{"compound": "orthorhombic N5 Ta3 W2", "space_group": "Amm2", "method": "DFT (PBEsol)", "formation energy from the elements [eV per atom]": -0.94}
{"compound": "tetragonal C3 Si1", "space_group": "P-4m2", "system": "ε_biax = -1% in the (001) plane", "method": "DFT (PBEsol)", "ε(0)": 8.9}
{"compound": "trigonal Al1 B1 N2", "space_group": "P3m1", "method": "DFT (PBE)", "average high-frequency dielectric constant": 4.837}
{"compound": "NaSbOSe", "space_group": "R3m", "method": "SevenNet-0 (machine-learned potential)", "softest optical mode frequency at q = 0 (negative if unstable) [cm⁻¹]": -118.2}
{"compound": "orthorhombic Ag5 Ni1 Sn2", "space_group": "Pmm2", "system": "strained +2.25% in shear between [001] and [010]", "method": "r2SCAN meta-GGA", "density of states within about 0.2 eV of the Fermi energy [states/eV per atom]": 0.339, "elastic strain energy [meV atom⁻¹]": 0.398, "τ [GPa]": 0.292}
{"compound": "cubic Sr2NiWO6", "space_group": "Fm-3m", "experiment": "Sr2NiWO6 (tetragonal double perovskite, I4/m): density 6.97 g/cm³ (powder, nanostructure, 292 K, X-ray density, nanocrystalline, 49 nm crystallites, XRD Rietveld refinement)", "method": "DFT (PBEsol)", "lattice constant a [angstrom]": 7.840, "density ρ [g/cc]": 7.082, "average nearest-neighbor distance [angstrom]": 2.095, "minimum first-shell coordination distance d_min of Sr [angstrom]": 2.772, "maximum distance from Sr to its first-shell neighbors [angstrom]": 2.772}
{"compound": "rhombohedral Ir1 Mo1", "space_group": "R-3m", "experiment": "Ir1 Mo1 (Pmma): volume 14.64 Å³/atom (diffraction)", "method": "r2SCAN meta-GGA", "volume [Å^3/atom]": 14.9}
{"compound": "GeSe", "system": "sheet, -3% biaxial strain in its plane", "method": "DFT (PBE)", "elastic strain energy [meV atom⁻¹]": 13.14, "avg. in-plane σ_2D (tension > 0) [N/m]": -1.784}
{"compound": "hexagonal As1 I1 Ta1", "space_group": "P-6m2", "system": "using the TaPI cell parameters", "method": "DFT (PBE)", "density of states within about 0.4 eV of the Fermi energy [states/eV per atom]": 0.672}
{"compound": "PbSnTe2", "space_group": "R-3m", "method": "DFT (PBEsol)", "volume [Å^3/atom]": 32.1}
{"compound": "VTaSe4", "space_group": "P-6m2", "method": "PBE+D3(BJ)", "volume [Å^3/atom]": 20.4}
{"compound": "orthorhombic Ga6 N1 P5", "space_group": "C222", "method": "GFN1-xTB (tight binding)", "elastic Debye temperature θ_D [K]": 381.6}
{"compound": "cubic antiperovskite Ca3PbO", "method": "HSEsol", "computed electronic band gap [eV]": 0.33}
{"compound": "B4 magnesium monoxide", "system": "using the ZnO cell parameters", "experiment": "unstrained MgO (rocksalt, Fm-3m): highest zone-centre phonon 396 cm⁻¹ (single crystal, 300 K, infrared spectroscopic ellipsometry)", "method": "BLYP+D3(BJ)", "remark": "without LO-TO splitting", "ω_max(Γ) [cm⁻¹]": 545}
{"compound": "trigonal Hg1 Se2 Zn1", "space_group": "P3m1", "system": "1.5 GPa", "method": "Stillinger-Weber (force field)", "volume [Å^3/atom]": 24.7}
{"compound": "hexagonal Cu1 Ti1", "space_group": "P-6m2", "experiment": "Cu1 Ti1 (P4/nmm): formation enthalpy -19.2 kJ/mol (powder, high-temperature calorimetry)", "method": "BLYP", "formation energy from the elements [eV per atom]": 0.08}